Calculated properties

[r²SCAN+D3(BJ)] Al₂Se₅ (space group C2/m, #12), at 1.5 GPa: unit-cell parameter a = 12.37 Å, cell parameter along the b axis = 3.747 Å, lattice parameter c = 8.751 Å, ρ = 4.537 g/cm3, average distance from each atom to its closest neighbor = 2.402 Å, distance from aluminum to the closest atom in its first coordination shell = 2.327 Å
[r2SCAN] BaYAlO4 (space group I4mm): wavenumber of the lowest-lying optical phonon at the Brillouin zone centre (negative if imaginary) = 100.2 cm^-1
[PET-OMat-S (machine-learned potential)] LiBaYICl₅ (space group P1, #1): wavenumber of the lowest-lying optical phonon at the Brillouin zone centre (negative if imaginary) = 44.57 cm^-1
[PET-OMAD-S (machine-learned potential)] double perovskite barium yttrium niobate, +2.4% biaxial strain in the (001) plane: V/N = 15.5 Å³ per atom; vs expt.: unstrained Ba2YNbO6 (Fm-3m): volume 14.99 Å³/atom (diffraction)